With r2SCAN meta-GGA, we obtain for RbCdYF6 in P312 a calculated E_gap of 5.88 eV.
Calculations on rhombohedral KAgF6 in R-3m (at 6 GPa) with DD-RSH-CAM yield a calculated E_gap of 5.69 eV.
With TM, we obtain for B2 PdAl in Pm-3m (+1.12% shear strain between [110] and [001]) a calculated E_gap of 0.00 eV.
Calculations on monoclinic Sr2ScNbO6 in C2/m (+2.4% shear strain between [001] and [010]) with SCAN0 yield a calculated E_gap of 5.62 eV.
With SCAN, we obtain for cubic MgY3O in Pm-3m a calculated E_gap of 0.00 eV.
With DFT (PBEsol), we obtain for Ba4Tl3InAs4 in Cm a calculated E_gap of 0.81 eV.
With DD-r2SCANH, we obtain for Ba3Sn2O7 in Cmmm a calculated E_gap of 4.53 eV.
Calculations on KYSeTe in R3m with DFT (PBEsol) yield a calculated E_gap of 1.20 eV.
With HSE06 hybrid DFT, we obtain for rhombohedral RbNaLiP in R3m a calculated E_gap of 0.61 eV.
With DFT (PBEsol), we obtain for rhombohedral ordered Sn0.5Ge0.125Si0.375 in R3m (+2.25% shear strain between [1-100] and [0001]) a calculated E_gap of 0.00 eV.
With HSEsol, we obtain for cubic ScAgCuSi in F-43m a calculated E_gap of 0.00 eV.
With r2SCAN meta-GGA, we obtain for rhombohedral Pd2CuSn4 in R-3m (+3.6% shear strain between [0001] and [1-100]) a calculated E_gap of 0.00 eV.
Calculations on orthorhombic Mg2InHf3Ir6 in Immm with r2SCAN+SOC yield a calculated E_gap of 0.00 eV.
Calculations on monoclinic Rb2NaInI4 in P2/m (+1.5% biaxial strain in the (100) plane, other dimensions held) with WC yield a calculated E_gap of 2.75 eV.
With optB88-vdW, we obtain for Li2ThSnSe4 in P2/m a calculated E_gap of 0.94 eV.
Calculations on orthorhombic In2GaAl2As5 in Imm2 with GW (G0W0 from PBEsol) yield a calculated E_gap of 1.27 eV.
With r2SCAN+SOC, we obtain for tetragonal Ti8CuRuRh2 in I4/mmm a calculated E_gap of 0.00 eV.
With HSE06 hybrid DFT, we obtain for monoclinic MgCdZn2TeSe3 in Cm (+0.75% shear strain between [010] and [001]) a calculated E_gap of 2.16 eV.
Calculations on tetragonal Zr8Pt2AgAu in I4/mmm (-2.4% biaxial strain in the (100) plane) with HSE06 hybrid DFT yield a calculated E_gap of 0.00 eV.
Calculations on La4Ti3O12 in R-3 (+2.25% biaxial strain in the (0001) plane) with DD-RSH-CAM yield a calculated E_gap of 5.38 eV. Experimentally, unstrained La4Ti3O12 (R-3) has a band gap of 3.95 eV (powder, diffuse reflectance onset).
Calculations on GaIn4N5 in Imm2 with HSE06 hybrid DFT yield a calculated E_gap of 0.79 eV. In the lab, Ga0.2In0.8N (alloy, P63mc) shows a band gap of 0.98 eV (film, 10 K, photoluminescence).
With HSE06 hybrid DFT, we obtain for cubic Ca3MgTe4 in P-43m a calculated E_gap of 3.34 eV.
Calculations on SrPt2Hg3 in P6/mmm with HSE06 hybrid DFT yield a calculated E_gap of 0.00 eV.
Calculations on rhombohedral CsFeF6 in R-3m with HSE06 hybrid DFT (remark: doubtful) yield a calculated E_gap of 4.10 eV.